* BiGaO3 (R32): HSE06@PBE theoretical band gap 2.55 eV
* MoSTe (P3m1, no. 156), ultrathin sheet, layer count 3: LDA theoretical band gap 0.00 eV
* Si$_3$C$_2$Ge (C222$_1$, no. 20), (110) surface plane, 4.5 Å thick film: HSE06@PBE (remark: doubtful: the gap is so narrow that the bands may be crossed or inverted) theoretical band gap 0.13 eV
* magnesium telluride (P6$_4$22, no. 181), (10-10) surface plane, 14.2 Å thick film: HSE06@PBE theoretical band gap 2.41 eV; vs measured: bulk MgTe (phase not stated): band gap 3.49 eV
* Ba2ZrPbO6 (P4/mmm): PBEsol theoretical band gap 0.51 eV
* α′-Ag3In (Pm-3m), (111) surface, 7.3 Å film: LDA (VWN) theoretical band gap 0.00 eV
* Pd$_2$GeSi (P2$_1$/m, no. 11): PBE theoretical band gap 0.00 eV
* Mg2Cd2ZnHgO6 (Cm): HSE06@PBE theoretical band gap 1.47 eV
* lithium aluminum tetrafluoride (P-43m, no. 215), (110) surface plane, 8.8 Å thick film: HSE06@PBE theoretical band gap 8.92 eV
* half-Heusler LiMgAs: HSE06@PBE theoretical band gap 1.98 eV
* caesium lead bromide (I4/mcm, no. 140), (100) surface plane, 4.2 Å thick film: HSE06@PBE theoretical band gap 2.76 eV
* InAlAsSb (Pm): RPBE theoretical band gap 0.00 eV
* magnesium metasilicate (C2/m, no. 12), (001) surface plane, 5.5 Å thick film: LDA theoretical band gap 2.76 eV; vs measured: bulk MgSiO3 (enstatite, Pbca): band gap 8.8 eV (300 K, normal-incidence specular reflectance)
* GeSiO$_4$ (Cmmm, no. 65), (010) surface plane, 12.2 Å thick film: HSE03 theoretical band gap 3.87 eV
* GeO2, (001) film, about 9 Å thick, with Se for the outermost O: optB88-vdW theoretical band gap 1.12 eV
* SiGe (C2/c, no. 15), (010) surface plane, H-capped slab of thickness 11.8 Å: HSE06@PBE theoretical band gap 1.56 eV; vs measured: Si0.5Ge0.5 (alloy, amorphous): optical gap 1.45 eV (film, hydrogenated a-Si,Ge:H, about 50 at.% Ge, glow discharge, Tauc plot)
* AlB$_3$N$_4$, ultrathin sheet: PBE theoretical band gap 4.07 eV
* BaNiS$_2$ (P4/nmm, no. 129), (100) surface plane, 4.4 Å thick film: r2SCAN theoretical band gap 0.00 eV
* In$_2$GaNSb$_2$ (I-4m2, no. 119), (100) surface plane, 4.1 Å thick film: PBEsol theoretical band gap 0.00 eV
* NiP$_2$SnSe$_6$ (C2, no. 5), ultrathin sheet, layer count 2: rev-vdW-DF2 theoretical band gap 0.00 eV
* SnSiO4 (Pmn21): LDA theoretical band gap 1.74 eV
* hexagonal cadmium(II) telluride: HSE06@PBE theoretical band gap 1.50 eV; vs measured: CdTe (P63mc): band gap 1.47 eV (film, UV-Vis absorption)
* Sc$_2$AlInN$_4$ (Pmmm, no. 47): PBE theoretical band gap 0.85 eV
* Rb$_2$AgBiBr$_6$ (P4/mmm, no. 123): r2SCAN theoretical band gap 0.00 eV